Calculated properties

[LDA] Ga5P3As2 [R3m]: calculated band gap = 0.9 eV [measured: GaAs0.4P0.6 (alloy, F-43m): band gap 2.1 eV (300 K)]
[PBE+D3(BJ)] Bi2Te2S [R-3m], two-dimensional crystal, 3-layer slab: mean distance to the nearest neighbour = 3.006 Å, height between the outermost atoms = 26.62 Å, mean spacing of the layers = 9.793 Å
[LDA] Na4MgTe2Cl2 [I4/mmm], (100) surface, 8.8 Å film: electron affinity = 3.5 eV
[GGA-PBE] Ta4Co2N [Fd-3m], neutral Co vacancy, 28-atom cell, from the pure elements: formation energy = 1.5 eV
[MACE-MPA-0+D3(BJ) (machine-learned potential)] La2SeO6 [C2/c]: volume = 14 Å³ per atom
[GGA-PBE] ZnAgCeAs2 [P3m1]: lattice constant a = 4.324 Å, lattice constant c = 6.917 Å, density = 6.867 g/cm³, mean distance to the nearest neighbour = 2.705 Å, shortest distance between two atoms = 2.626 Å
[GGA-PBE] SnTi5N6 [C2/m], neutral Ti vacancy (V(Ti)) (site 3 of 3), 24-site supercell: mean outward shift of the defect site's first shell of neighbours = 0.136 Å, largest shift of a host atom = 0.179 Å
[MACE-MPA-0+D3(BJ) (machine-learned potential)] Al3GaAs3Sb [Cm], (010) surface plane, 4.1 Å slab: surface energy = 0.8 J/m²
[r²SCAN] Cu3Ca2SrO6 [P2/m], substitutional Cl on the O site (Cl(O)) (site 1 of 2), 1-in-12 replacement: density of states within about 0.4 eV of the Fermi level = 0.158 states/eV per atom
[WC] ZnBe3S2Se2 [R3m], (11-20) surface plane, 3.6 Å slab (remark: doubtful: it includes the strain energy of another functional's geometry): surface energy = 0.5 J/m²
[GGA-PBEsol] AlSc3N4 [C2/m], (010) surface plane, 7.8 Å slab: electron affinity = 2.9 eV
[GGA-PBEsol] AgCu3O2 [R-3m]: formation energy = -0.4 eV per atom
[GGA-PBEsol] cobalt tetraboride (CoB4) [Pnnm]: formation energy = -0.1 eV per atom
[GGA-PBEsol] Pd2GeSi [P2_1], (100) surface plane, 9.9 Å slab: density of states within about 0.2 eV of the Fermi level = 0.346 states/eV per atom
[LDA] CuSnS2 [P4mm], two-dimensional crystal, 1L (remark: doubtful): density of states within about 0.2 eV of the Fermi level = 0.276 states/eV per atom
[GGA-PBEsol] zinc metasilicate (ZnSiO3) [C2/m] (remark: doubtful): hole mass (harmonic mean over directions) = 2.210 m_e
[GGA-PBEsol] dimagnesium silicate (Mg2SiO4) [Fd-3m], neutral Si vacancy (V(Si)), 56-atom simulation cell, with respect to the elemental phases (remark: doubtful: it includes the strain energy of another functional's geometry): formation energy = 16.3 eV
[PBE0] Ga3InTe2Se2 [P3m1], substitutional Sn on the In site (Sn(In)), with 25% tin: calculated widest gap near the Fermi level = 0.353 eV, calculated gap between filled and empty levels = 0.000 eV
[r²SCAN] Ta3GeSi5, thin (001)-oriented layer, ~13 Å thick ({0001} of the parent hexagonal lattice), outermost Si replaced by Sn: density of states within about 0.2 eV of the Fermi level = 0.579 states/eV per atom
[GGA-PBE] Sn2Pb2Pd [P2/c], (100) surface plane, 6.0 Å slab: work function = 3.9 eV
[GGA-PBEsol] CuAl2S4, Sn substituting for Al (4-fold site) in a sheet, 1 in 8: lattice constant a = 3.557 Å, height between the outermost atoms = 9.519 Å, mean distance from the doped site to its 4 nearest neighbours = 2.591 Å, change in area per atom = 0.281 %
[GGA-PBE] PbK2PBr [Cmmm]: lattice constant a = 6.775 Å, lattice constant b = 10.28 Å, mean distance from Br to its 6 nearest neighbours = 3.260 Å
[GGA-PBEsol] MoWC [P3m1], (11-20) surface plane, 7.6 Å slab: mean distance to the nearest neighbour = 2.059 Å, distance between the film's outermost nuclei = 6.216 Å, shortest distance between two atoms = 2.021 Å
[GGA-PBEsol] CrZnTe2 [R-3m], (11-20) surface, 5.9 Å film (remark: not the ground state): surface energy = 0.6 J/m²
[GGA-PBEsol] Ca2Mg2HfScGe4 [Amm2]: density of states within about 0.4 eV of the Fermi level = 0.368 states/eV per atom, energy of mixing from CaMgHfGe2 and CaMgScGe2 in the Cmmm structure = -4.669 meV/atom
[GGA-PBE] TiCoSi [Pnma], (001) surface, 10.3 Å film: density of states within about 0.2 eV of the Fermi level = 1.084 states/eV per atom
[r²SCAN] copper monoxide (CuO) [P4_2/mmc], (101) surface plane, 10.1 Å slab: work function = 5.5 eV [measured: CuO (C2/c): work function 5.34 eV (photoemission)]
[GGA-PBEsol] Sn2GeBi3Sb3Se12, two-dimensional crystal: density of states within about 0.4 eV of the Fermi level = 0.163 states/eV per atom
[MACE-MPA-0 (machine-learned potential)] In3P2Sb [P3m1], neutral Sb vacancy (V(Sb)), 24-atom simulation cell, with respect to the elemental phases: formation energy = 1.1 eV
[GGA-PBE] hexagonal Pd2Ge [P-62m]: density of states within about 0.2 eV of the Fermi level = 0.217 states/eV per atom
[LDA] TiGe2O6 [C2], (001) surface, 5.8 Å film: calculated smallest direct gap = 2.282 eV
[HSE06@PBE] ZnWO4 [C2/c], sheet, 1 layer: calculated band gap = 5.5 eV